Computed values

HSE06 predicts that cubic MnRhPtZn [F-43m] has a bulk modulus B$_0$ of 172 GPa.
TM predicts that orthorhombic NbMo$_2$ [Cmcm] (at 2 GPa) has an atomic volume of 16.1 A^3/atom.
r²SCAN+D3(BJ) predicts that B1 MgSe (+3.6% strain applied along the [001] axis) (remark: without LO-TO splitting) has a highest-frequency Γ mode without LO–TO splitting of 211 1/cm.
r²SCAN gives orthorhombic MgCd$_2$Zn$_2$Te$_5$ [Imm2] a lattice parameter along the a axis of 4.481 Å, a lattice constant b of 4.486 Å, a cell length c of 32.02 Å, a density of 5.251 g/cm^3 and an average nearest-neighbor distance of 2.726 Å.
r²SCAN+D3(BJ) gives ZnAl2Se3S [Cm] (remark: doubtful) a m$_h$* (harmonic average over directions) of 0.703 m0.
EAM (force field) gives A15 Ti$_3$Au a lowest zone-centre optic mode frequency (negative when imaginary) of 55.65 1/cm.
HSE06 predicts that rhombohedral SrMgAg$_2$ [R-3m] has a stiffness matrix element C13 of 17.79 GPa, a stiffness matrix element C33 of 39.57 GPa, a stiffness matrix element C44 of 14.36 GPa, a Poisson's ratio ν$_H$ in the Hill approximation of 0.281, a longitudinal wave velocity of the polycrystalline aggregate of 3.307 km/s and a polycrystalline shear wave velocity of 1.824 km/s.
MS2 predicts that tetragonal Ca$_4$GeSe$_5$ [I4] (remark: doubtful: it includes the strain energy of another functional's geometry) has an E$_f$ of -1.73 eV/atom.
PBEsol predicts that tetragonal HfTaCu [P4/nmm] has a ħω_p (directional average) of 4.122 eV, an ab-plane unscreened plasma frequency of 4.587 eV, a directionally averaged resistivity–mean free path product of 9.530 10⁻¹⁶ Ω m², a basal-plane ρλ of 7.473 10⁻¹⁶ Ω m² and a ρλ figure of merit for c-axis transport of 21.20 10⁻¹⁶ Ω m².
HSE06+D3 gives orthorhombic H$_2$HgNCl [Pmma] (+1% strain applied along the [010] axis) (remark: without LO-TO splitting) a highest-frequency Γ mode without LO–TO splitting of 3402 1/cm.
PBEsol gives delafossite CuGaO2 [R-3m] (+1.6% uniaxial strain along [0001], other dimensions held) (remark: without LO-TO splitting) a highest-frequency Γ mode without LO–TO splitting of 674 1/cm. Experiment gives unstrained CuGaO2 (rhombohedral delafossite, R-3m) a highest zone-centre phonon of 729 cm⁻¹ (Raman spectroscopy).
LC-ωPBE predicts that trigonal In$_6$NP$_2$As$_3$ [P3m1] (+2% (0001) biaxial strain) has a calculated bandgap energy of 3.95 eV.
PBEsol predicts that cubic TiRuNiAl [F-43m] (same cell size and shape as TiFeNiAl) (remark: without LO-TO splitting) has a highest-frequency Γ mode without LO–TO splitting of 371 1/cm.
PBEsol predicts that wurtzite-kesterite Cu$_2$ZnSiS$_4$ (-1.5% (001) biaxial strain) has an atomic volume of 17.3 A^3/atom. In the lab, unstrained Cu2ZnSiS4 (Pmn21) shows a volume of 18.26 Å³/atom (296 K, diffraction).
r²SCAN predicts that cubic Au$_3$TaS$_4$ [P-43m] has a density of 7.159 g/cm^3, an average nearest-neighbor distance of 2.411 Å, a lattice parameter along the a axis of 5.932 Å and a mean bond length between the S site and its 4 nearest neighbours of 2.468 Å.
PET-OMAD-S (machine-learned potential) predicts that Ca2SnS3 [Immm] has an atomic volume of 23.0 A^3/atom.
r²SCAN predicts that ZrNi2Ag3 [P6/mmm] (on the lattice of ZrNi2Zn3) has a lowest zone-centre optic mode frequency (negative when imaginary) of -116.7 1/cm.
r²SCAN predicts that Ge2Si [I-4m2] has an atomic volume of 21.8 A^3/atom.
MACE-MPA-0+D3(BJ) (machine-learned potential) predicts that CdAlPS [R3m] has a stiffness matrix element C44 of 21.18 GPa, a Poisson's ratio ν$_H$ in the Hill approximation of 0.360, a longitudinal wave velocity of the polycrystalline aggregate of 5.456 km/s, a polycrystalline shear wave velocity of 2.551 km/s and a Debye temperature Θ$_D$ from the average sound velocity of 303.4 K.
MACE-MPA-0+D3(BJ) (machine-learned potential) gives trigonal Li$_2$H$_6$PtO$_6$ [P-3] (-2.25% biaxial strain parallel to (0001), zero out-of-plane strain) (remark: without LO-TO splitting) a highest-frequency Γ mode without LO–TO splitting of 3263 1/cm.
HSE06 predicts that ScNbO4 [I41/a] has a calculated minimum direct band gap of 5.322 eV. Experimentally, ScNbO4 (monoclinic wolframite-type, P2/c) has a band gap of 4.8 eV (powder, UV-vis diffuse reflectance).
LDA gives NbCo2Cu [P4/mmm] a N(E) within ~0.2 eV of E$_F$ of 0.199 states/eV per atom and a mean Fermi velocity ⟨v$_F$⟩ of 4.231 10⁵ m/s.
HSE06 predicts that orthorhombic WSiC$_2$ [Pmn2$_1$] (remark: doubtful: it includes the strain energy of another functional's geometry) has an E$_f$ of 0.39 eV/atom.
HSE06 predicts that tetragonal SrPd$_2$SiAs [I4mm] has an atomic volume of 18.9 A^3/atom.